* Ru7Ni (P2/m), on the lattice of Fe7Ni: BEEF-vdW density of electronic states g(E) within roughly 0.2 eV on either side of the Fermi level 1.138 states/eV per atom
* RbKSrCr2O8 (R3m, no. 160), +3% biaxial strain in the (0001) plane: r2SCAN+rVV10 average volume per atom 15.7 Å3/atom
* ordered Cd0.5Zn0.5O (I4_1/amd, no. 141): r2SCAN+D4 (remark: doubtful: it includes the strain energy of another functional's geometry) formation energy from the elements -1.41 eV atom⁻¹
* Ti3Co5 (P4/mmm, no. 123): r²SCAN c13 107.8 GPa, c33 271.4 GPa, c44 97.71 GPa, highest spin magnetic moment among all atomic sites 1.670 μB, Poisson's ratio (Voigt–Reuss–Hill average) 0.262, longitudinal wave velocity of the polycrystalline aggregate 6.381 km s⁻¹
* Sc3NiGa2Al3 (P-62m, no. 189): r²SCAN formation energy from the elements -0.75 eV atom⁻¹
* SrAg2Se2 (C2/c, no. 15), on the lattice of SrAg2Te2: GGA-PBEsol average electron effective mass 0.15 m_e
* A15 Nb3Pt (Pm-3n, no. 223), -1% biaxial strain in the (110) plane: PET-OMat-S (machine-learned potential) average volume per atom 17.4 Å3/atom [expt.: unstrained Nb3Pt (Pm-3n): volume = 16.96 Å³/atom (diffraction)]
* In3GaAl2As6 (Cm, no. 8): SevenNet-l3i5 (machine-learned potential) wavenumber of the lowest-lying optical phonon at the Brillouin zone centre (negative if imaginary) 47.62 cm^-1
* ZrCu3S4 (P-43m, no. 215): GGA-PBEsol calculated energy gap 0.00 eV
* C2CdN2Se2 (C2/m), at 0.5 GPa: HSE06+D3(BJ) calculated energy gap 2.10 eV
* C4H5IN2O (P-1, no. 2): PBE0-1/3 calculated minimum direct band gap 6.261 eV
* BaPdF5 (Immm, no. 71): GGA-PBEsol formation energy from the elements -2.43 eV atom⁻¹